With MACE-MPA-0 (machine-learned potential), we obtain for MgZn3Se3Te (R3m, rhombohedral) an arithmetic mean of the Voigt and Reuss shear moduli of 20.26 GPa, an isotropic Young's modulus in the Voigt–Reuss–Hill (VRH) scheme of 53.51 GPa, an elastic stiffness constant C11 of 83.58 GPa, an elastic stiffness constant C12 of 35.47 GPa, an elastic stiffness constant C13 of 30.26 GPa and an elastic stiffness constant C33 of 87.93 GPa.
Calculations on B7N5P2 (R3m, rhombohedral) (biaxially strained by -1.5% in the (11-20) plane) with r2SCAN meta-GGA yield a near-Fermi-level density of states (DOS, window half-width ≈ 0.4 eV) of 0.044 states/eV per atom, a strain energy Es of 8.115 meV per atom and a direction-averaged in-plane stress σip (positive for tension) of -11.72 GPa.
With r2SCAN meta-GGA, we obtain for NiCuAl2 (Imm2, orthorhombic) (biaxially strained by +2% in the (001) plane) a volume per atom of 13.0 Å³ per atom.
Calculations on GaB4NP4 (R3m) with DFT-LDA yield a near-Fermi-level density of states (DOS, window half-width ≈ 0.2 eV) of 0.124 states/eV per atom.
Calculations on V3B2 (P4/mbm, tetragonal) (+1.6% biaxial strain parallel to (001), zero out-of-plane strain) with SCAN yield a reflectance R at λ = 589 nm of 53.68 %, a real part of the complex refractive index at 589 nm of 3.607, an extinction coefficient at 589 nm of 3.150, a real part of the complex refractive index at 193 nm of 1.610 and an extinction coefficient at 193 nm of 2.542.
Calculations on Y2ScInO6 (R-3, rhombohedral) with r2SCAN meta-GGA yield a theoretical density of 5.326 g/cm^3, a nearest-neighbor distance averaged over all atoms of 2.145 Å, a unit-cell edge length a of 5.661 Å, a lattice constant c of 14.62 Å and a mean bond length between the In site and its 6 nearest neighbours of 2.172 Å.
Calculations on MgWCo4Ga2 (P4/mmm, tetragonal) with r2SCAN meta-GGA (remark: doubtful: two programs disagree under PBEsol) yield a real part of the complex refractive index at 589 nm of 4.351 and an extinction coefficient at 589 nm of 2.546.
With MACE-MPA-0 (machine-learned potential), we obtain for CsAuHgSe2 (Cmme, orthorhombic) a lowest Γ-point phonon frequency excluding acoustic modes (imaginary reported as negative) of 15.95 1/cm.
Calculations on Na2FeC5N6H4O3 (Pnnm) (-1% biaxial strain in the (001) plane) with DFT (PBEsol) yield a volume per atom of 13.4 Å³ per atom. When unstrained Na2FeC5N6H4O3 (Pnnm) is measured, the volume is 13.42 Å³/atom (11 K, diffraction).
Calculations on Cd6S2SeTe3 (Cm, monoclinic) (+2% biaxial strain parallel to (001), zero out-of-plane strain) with mTASK yield a theoretical band gap of 1.82 eV.
Calculations on Sr2La2CuAgO8 (Amm2, orthorhombic) with r2SCAN meta-GGA yield a unit-cell edge length a of 5.554 Å, a cell parameter along the b axis of 5.561 Å, a lattice constant c of 12.61 Å, a theoretical density of 6.418 g/cm^3 and a nearest-neighbor distance averaged over all atoms of 2.117 Å.
With HSE06 hybrid DFT, we obtain for NaSbTe2 (Fdd2) a theoretical density of 5.136 g/cm^3 and a nearest-neighbor distance averaged over all atoms of 2.909 Å. When NaSbTe2 (cubic, Fm-3m) is measured, the density is 5.24 g/cm³ (calculated from lattice parameters; quenched, metastable).
With vdW-DF3-opt1, we obtain for BiS2 (C2/m) a theoretical band gap of 1.03 eV. In the lab, it shows a band gap of 1.1 eV (monoclinic high-pressure phase, powder, UV-Vis-NIR spectroscopy).
With SOGGA, we obtain for Mn6GaSn (P4/mmm, tetragonal) (remark: not the ground state; doubtful: the cells may be in different spin or electronic states, so their differences needn't come from the stated change) a near-Fermi-level density of states (DOS, window half-width ≈ 0.2 eV) of 0.973 states/eV per atom, a DOS spin polarization near EF of -8.08 % and a maximum site-projected spin moment of 2.427 Bohr magnetons.
Calculations on Fe2Al3 (P-3m1, trigonal) with DFT-LDA (remark: not the ground state; doubtful) yield a transverse wave speed cT in a polycrystalline solid of 3.507 km s⁻¹ and a Debye temperature derived from elastic moduli of 486.8 K.
With DSH, we obtain for RbHg2ScTe4 (I222, orthorhombic) a theoretical band gap of 2.37 eV.